We ran PBE+D3 on β-K2SO4-type thallous selenate (remark: D3 may have made this false) and found that its calculated direct gap Eg^dir is 3.50 eV.
We ran rev-vdW-DF2 on PbFCl-type barium fluoride chloride and found that its calculated direct gap Eg^dir is 5.31 eV.
When NaBrO3 (space group P213) is calculated with RPBE, the calculated direct gap Eg^dir is 4.68 eV.
We ran r²SCANh on Bi2I4O13 (space group P212121) and found that its calculated direct gap Eg^dir is 4.47 eV.
When Rb3Sb2Br9 (P-3m1) is measured, the optical gap is 2.48 eV. We ran QSGW on Rb3Sb2Br9 (space group P-3m1, trigonal) (geometry optimized at the r²SCAN+rVV10 level) and found that its calculated direct gap Eg^dir is 3.72 eV.
We ran vdW-DF3-opt2 on Rb2CuVS4 (space group Fddd, orthorhombic) and found that its calculated direct gap Eg^dir is 1.52 eV.
Measurements on Sn3N4 (Fd-3m) find a band gap of 1.6 eV (powder, soft X-ray absorption and emission spectroscopy). We ran mTASK on spinel Sn3N4 (space group Fd-3m) (on the r2SCAN structure) and found that its calculated direct gap Eg^dir is 1.28 eV.
We ran HSE06+D3 on α-quartz-type gallium(III) arsenate and found that its calculated direct gap Eg^dir is 5.60 eV.
In experiments on ZnSnAs2 (I-42d), the band gap is 0.7 eV (polycrystal, thermal gap from Arrhenius slope of high-temperature conductivity). When chalcopyrite zinc tin diarsenide (geometry optimized at the r²SCAN+rVV10 level) is calculated with CAM-B3LYP, the calculated direct gap Eg^dir is 2.85 eV.
We ran G₀W₀@r²SCAN on double perovskite barium zinc tungstate (geometry optimized with r2SCAN) and found that its calculated direct gap Eg^dir is 4.93 eV.
We ran BLYP on Cr2SiO4 (space group Fddd) and found that its calculated direct gap Eg^dir is 1.74 eV.
We ran PBE0 on CsLu7Se11 (space group Cmce, orthorhombic) (geometry optimized at the r²SCAN+rVV10 level) and found that its calculated direct gap Eg^dir is 3.03 eV.
Measurements on CsCuS6 (P-1) find a band gap of 2.2 eV. We ran vdW-DF3-opt2 on CsCuS6 (space group P-1, triclinic) and found that its calculated direct gap Eg^dir is 0.92 eV.
We ran HSE on AgPd(IO3)3 (space group P-1, triclinic) (remark: it relaxed far from the starting structure) and found that its calculated direct gap Eg^dir is 3.49 eV.
In the lab, CdS (F-43m) shows a band gap of 2.42 eV (sphalerite, 298 K). When zinc-blende cadmium(II) sulfide is calculated with r²SCAN+rVV10, the calculated direct gap Eg^dir is 1.52 eV.
We ran B3LYP on Pb2NbO2(SeO3)2Cl (space group P21, monoclinic) (remark: it relaxed far from the starting structure) and found that its calculated direct gap Eg^dir is 4.17 eV.
We ran B3LYP on barium zinc oxysulfide (space group Cmcm, orthorhombic) and found that its calculated direct gap Eg^dir is 3.80 eV.
We ran DD-r²SCANH on alpha-trilithium nitride (geometry optimized with r2SCAN) and found that its calculated direct gap Eg^dir is 2.83 eV.
Measurements on CaZnOS (P63mc) find a band gap of 3.7 eV (hexagonal). When CaZnOS (space group P63mc) (on the r2SCAN structure) is calculated with CAM-B3LYP, the calculated direct gap Eg^dir is 6.89 eV.
As measured, SrS (Fm-3m) has a smallest direct gap of 4.83 eV (NaCl type, single crystal, 2 K, direct gap at X point). When NaCl-type strontium monosulfide (geometry optimized at the r²SCAN+rVV10 level) is calculated with CAM-B3LYP, the calculated direct gap Eg^dir is 6.92 eV.
Measurements on Ba3V2O8 (R-3m) find an optical gap of 4.0 eV (rhombohedral, fundamental absorption boundary, optical absorption). We ran r²SCANh on gurimite (barium orthovanadate) (geometry optimized with r2SCAN) and found that its calculated direct gap Eg^dir is 5.25 eV.
Measurements on Cs2Cd3Te4 (Ibam) find a band gap of 2.45 eV (single crystal, direct, undoped). We ran revTPSS on Cs2Cd3Te4 (space group Ibam, orthorhombic) and found that its calculated direct gap Eg^dir is 1.86 eV.
When LiBaB9O15 (space group R-3c, rhombohedral) (geometry optimized with r2SCAN) is calculated with LC-ωPBE, the calculated direct gap Eg^dir is 13.05 eV.
When NaIn(TeO3)2 (space group Pbca, orthorhombic) (geometry optimized with r2SCAN) is calculated with an optimally tuned hybrid with spin-orbit coupling, the calculated direct gap Eg^dir is 5.08 eV.